First-principles data

## Ca4Se3 (R-3m)
optB86b-vdW results
D(E) averaged from about 0.2 eV below to about 0.2 eV above EF: 0.209 states/eV per atom

## MnCo2Sn (Fm-3m), +1% uniaxial strain along [110]
r²SCAN results
volume per atom: 13 Å³ per atom
measured: unstrained MnCo2Sn (Fm-3m): volume = 13.57 Å³/atom (diffraction)

## C26H18N4Ni (Cmc21), at 6 GPa
r²SCAN+rVV10 results
maximum distance from C to its first-shell neighbors: 1.424 angstrom
volumetric strain: -17.43 %

## monoclinic Lu6Se5 (C2/m, monoclinic), in the unit cell of Sc6Se5
r²SCAN results
D(E) averaged from about 0.4 eV below to about 0.4 eV above EF: 0.478 states/eV per atom
polycrystalline shear modulus in the Voigt-Reuss-Hill approximation: 46.45 GPa
VRH Young's modulus: 123.0 GPa
polycrystalline Poisson's ratio ν (Hill average): 0.324
longitudinal acoustic velocity (polycrystalline average): 4.169 km/s
aggregate shear-wave velocity VS: 2.128 km/s

## thoreaulite (Ta2SnO6), -4.5% equibiaxial strain in (010), other strain components zero
r²SCAN results
mh* (harmonic average over directions): 0.913 m_e
⟨σ∥⟩ (tension positive): -14.99 GPa

## AgCu2Ga5 (Cm), on the lattice of AgCu2Al5
HSE06 results
D(E) averaged from about 0.2 eV below to about 0.2 eV above EF: 0.247 states/eV per atom

## Mn5FePt2Ni8 (P-1), -3% biaxial strain in the (001) plane
r²SCAN results
calculated bandgap: 0.0 eV

## trigonal GeP2O6F2 (P-3, trigonal), in the unit cell of SnP2O6F2
DD-r²SCANH results
calculated bandgap: 9.6 eV

## orthorhombic CaLa2CoBi (Imma, orthorhombic)
vdW-DF3-opt1 results
calculated bandgap: 0.0 eV

## orthorhombic MgCuHfO4 (Imma, orthorhombic)
r²SCAN results
D(E) averaged from about 0.4 eV below to about 0.4 eV above EF: 0.125 states/eV per atom
spin polarisation of the electronic states near the Fermi level: -92.12 %
maximum spin magnetic moment on a single atom: 0.705 Bohr magnetons

## orthorhombic CoAlSi (Pnma, orthorhombic)
PET-OMat-S (machine-learned potential) results
volume per atom: 14 Å³ per atom

## rhombohedral Na2LiCu3C6 (R32, rhombohedral)
r²SCAN results
formation energy from the elements: 0.2 eV per atom

## cubic RuIr3 (Pm-3m, cubic), in the unit cell of FeIr3
r²SCAN results
compression modulus: 397 GPa
measured: unstrained Ir0.75Ru0.25 (alloy, Fm-3m): bulk modulus = 332 GPa (X-ray diffraction in a diamond anvil cell)

## monoclinic Ba3MoO6 (C2/m, monoclinic), [100]–[010] shear strain: +6.75%
PET-MAD-S 1.6 (machine-learned potential) results
energy relative to the unstrained structure: 3.009 meV atom⁻¹
τ_shear: 0.980 GPa

## orthorhombic Sr2Cr2O5 (Pmmm, orthorhombic), NM calculation
LDA results
energy relative to the FM-initialized state: 53.30 meV per Cr atom

## triclinic MgZn3Hg2S6 (P1, triclinic)
PBEsol0 results
calculated bandgap: 3.0 eV

## rhombohedral RbIBr2 (rubidium dibromoiodide) (R-3m, rhombohedral), +1.2% strain applied along the [0001] axis
PBEsol results
mh* (harmonic average over directions): 1.907 m_e
energy relative to the unstrained structure: 0.194 meV atom⁻¹
uniaxial stress σ (positive in tension): 0.102 GPa

## hexagonal YInCO (P6_3mc, hexagonal)
HSE06 results
strong-absorption onset (α = 10 μm⁻¹): 3.491 eV
reflectivity R(λ = 589 nm): 23.57 %
index of refraction n for 589 nm light: 2.885
extinction coefficient at 589 nm: 0.081
index of refraction n for 193 nm light: 2.309
extinction coefficient at 193 nm: 1.463

## CoNi4 (I4/m)
LDA results
lowest ω_opt(Γ) (< 0 if imaginary): 219.4 1/cm

## tetragonal Pd12AuPb3 (P4/mmm, tetragonal)
PBEsol results
reflectivity R(λ = 589 nm): 64.50 %
index of refraction n for 589 nm light: 3.088
extinction coefficient at 589 nm: 4.253
extinction coefficient at 193 nm: 1.701

## monoclinic AgCu2In5 (Cm, monoclinic), ε_biax = -0.8% in the (001) plane
PBEsol results
energy relative to the unstrained structure: 0.742 meV atom⁻¹
⟨σ∥⟩ (tension positive): -0.764 GPa

## rhombohedral CsTaCl6 (cesium hexachlorotantalate) (R-3, rhombohedral)
WC results
formation energy from the elements: -1.9 eV per atom
measured: CsTaCl6 (phase not stated): formation enthalpy = -1410 kJ/mol (single crystal, 298 K)

## cubic V7Co (Pm-3, cubic)
MACE-MPA-0 (machine-learned potential) results
longitudinal acoustic velocity (polycrystalline average): 5.746 km/s
aggregate shear-wave velocity VS: 2.729 km/s
Debye temperature (elastic): 391.2 K

## tetragonal ordered Cs0.5K1.5S (P-4m2, tetragonal), in the unit cell of CsRb3S2
DD-r²SCANH results
calculated minimum direct band gap: 4.124 eV

## IrCoCu2Al6 (P-3m1), P-3m1 order with 33% unlike pairs
optB88-vdW results
remark: doubtful: it includes the strain energy of another functional's geometry
energy difference ΔE with respect to the P3m1 ordered configuration: 0.050 meV atom⁻¹

## Cd3In (Pm-3m), +1.6% biaxial strain in the (001) plane
r²SCAN-L results
D(E) averaged from about 0.2 eV below to about 0.2 eV above EF: 0.371 states/eV per atom
mean magnitude of the group velocity on the Fermi surface: 13.33 10⁵ m/s
⟨σ∥⟩ (tension positive): 1.202 GPa

## ZnSnP14 (Pnma), +3% uniaxial strain along [010], other dimensions held
HSE06 results
calculated minimum direct band gap: 1.833 eV
energy relative to the unstrained structure: 10.38 meV atom⁻¹
uniaxial stress σ (positive in tension): 4.996 GPa
measured: unstrained ZnSnP14 (Pnma): band gap = 1.6 eV

## trigonal Ge2CdBr6 (P-31m, trigonal)
LDA results
compression modulus: 30 GPa

## Y2Mo2O7 pyrochlore, at a pressure of 10 GPa
PET-OMat-S (machine-learned potential) results
volume per atom: 12 Å³ per atom
measured: Y2Mo2O7 (Fd-3m) at ambient pressure: volume = 12.17 Å³/atom (diffraction)

## monoclinic C12H12S4 (P2_1/c, monoclinic), at a pressure of 2 GPa
MACE-MPA-0+D3(BJ) (machine-learned potential) results
volume per atom: 10 Å³ per atom
measured: C12H12S4 (P21/c) at ambient pressure: volume = 10.66 Å³/atom (296 K, diffraction)

## monoclinic MgZnBiSbN4 (Pc, monoclinic)
PBEsol results
strong-absorption onset (α = 10 μm⁻¹): 1.622 eV
reflectivity R(λ = 589 nm): 30.97 %
index of refraction n for 589 nm light: 2.693
extinction coefficient at 589 nm: 1.402
index of refraction n for 193 nm light: 2.080
extinction coefficient at 193 nm: 1.667

## cubic Zr4Ni5Ag3Sn4 (P-43m, cubic)
r²SCAN results
volume per atom: 17 Å³ per atom